PET-OMAD-S (machine-learned potential) predicts that ordered CdTe0.25Se0.75 (space group Cm) has a formation energy of -0.51 eV/atom.
PBE0@PBE gives rock-salt CdS (space group Fm-3m) a calculated direct gap E_g,dir of 3.563 eV. In the lab, CdS (P63mc) shows a band gap of 2.42 eV (bulk).
PBEsol predicts that hexagonal GaInO3 (under 9 GPa) has an a-axis length of 3.282 Å, a unit-cell edge length c of 11.88 Å, a density of 6.970 g/cc, a ⟨d_NN⟩ of 1.962 Å, a shortest O–neighbor distance in the first coordination shell of 1.895 Å and a longest O–neighbour distance in the first coordination sphere of 2.161 Å. Experiment gives GaInO3 (P63/mmc) at ambient pressure a = 3.31, c = 12.039 Å (diffraction).
PBE gives Cs4IBr3 (space group Im-3m) a formation energy of -2.09 eV/atom.
EAM (force field) predicts that MoTa3 (space group P4/mmm) has a bulk elastic modulus of 204 GPa.
PBEsol predicts that AlBN2 (space group P-4m2) has a formation energy of -1.14 eV/atom.
PBEsol gives B2Mo (space group P6/mmm) (in the VB2 lattice) a calculated band gap of 0.00 eV. When unstrained B2Mo (hexagonal, P6/mmm) is measured, the band gap is 0 eV (metallic, no gap).
PET-OMat-S (machine-learned potential) predicts that CSTi2 (space group P63/mmc) ((0001) biaxial strain, ε = -1%) has a volume per atom of 12.3 Å³ per atom. As measured, unstrained CSTi2 (P63/mmc) has a volume of 12.49 Å³/atom (diffraction).